Simulation summary

Calculations on YPtSb (F-43m) with r2SCAN yield a modulus of elasticity in shear of 52.8 GPa, an elastic modulus of 136 GPa, a Poisson ratio of 0.29, a crystallographic density D_x of 9.44 g/cc, a bulk modulus of elasticity of 108 GPa and an A_U of 0.00.
Calculations on cubic Sr2Pt (Fm-3m) with r2SCAN yield a modulus of elasticity in shear of 14.6 GPa, an elastic modulus of 38.8 GPa, a Poisson ratio of 0.33, a crystallographic density D_x of 6.19 g/cc, a bulk modulus of elasticity of 37.8 GPa and an A_U of 3.8.
With r2SCAN+rVV10, we obtain for C10H18N2NiO8 (P21/c) a modulus of elasticity in shear of 10.5 GPa, an elastic modulus of 27.0 GPa, a Poisson ratio of 0.29, a crystallographic density D_x of 1.69 g/cc, a bulk modulus of elasticity of 19.5 GPa and an A_U of 1.1.
With r2SCAN, we obtain for B2 PdCu (Pm-3m) a modulus of elasticity in shear of 49.9 GPa, an elastic modulus of 137 GPa, a Poisson ratio of 0.37, a crystallographic density D_x of 10.7 g/cc, a bulk modulus of elasticity of 174 GPa and an A_U of 5.1.
Calculations on MgSc2SnO6 (R3) with r2SCAN yield a modulus of elasticity in shear of 83.7 GPa, an elastic modulus of 216 GPa, a Poisson ratio of 0.29, a crystallographic density D_x of 4.75 g/cc, a bulk modulus of elasticity of 170 GPa and an A_U of 0.11.
Calculations on orthorhombic RhF3 (Pnma) with r2SCAN yield a modulus of elasticity in shear of 33.8 GPa, an elastic modulus of 86.7 GPa, a Poisson ratio of 0.28, a crystallographic density D_x of 5.49 g/cc, a bulk modulus of elasticity of 65.3 GPa and an A_U of 6.0.
With r2SCAN, we obtain for kalininite (ZnCr2S4) a modulus of elasticity in shear of 47.1 GPa, an elastic modulus of 121 GPa, a Poisson ratio of 0.29, a crystallographic density D_x of 3.95 g/cc, a bulk modulus of elasticity of 96.2 GPa and an A_U of 0.22. In the lab, it shows a density of 4.045 g/cm³ (kalininite, spinel, natural mineral with minor Cu, V and Sb, calculated from X-ray cell) and a bulk modulus of 96 GPa (300 K, synchrotron powder XRD in a diamond anvil cell with helium).
With r2SCAN, we obtain for orthorhombic GaTaO4 (Pna2_1) a modulus of elasticity in shear of 86.5 GPa, an elastic modulus of 229 GPa, a Poisson ratio of 0.32, a crystallographic density D_x of 8.18 g/cc, a bulk modulus of elasticity of 213 GPa and an A_U of 0.15.